{"formula": "chalcopyrite copper iron sulfide", "measured": "longitudinal speed of sound = 4.72 km/s (tetragonal chalcopyrite, ceramic, 300 K, ultrasonic 5 MHz transducer), transverse speed of sound = 2.536 km/s (tetragonal chalcopyrite, ceramic, 300 K, ultrasonic 5 MHz transducer), Debye temperature = 294 K (chalcopyrite)", "xc": "optB88-vdW", "speed of sound for longitudinal waves [km/s]": 5.00, "transverse acoustic velocity [km/s]": 2.29, "Debye temperature [K]": 292}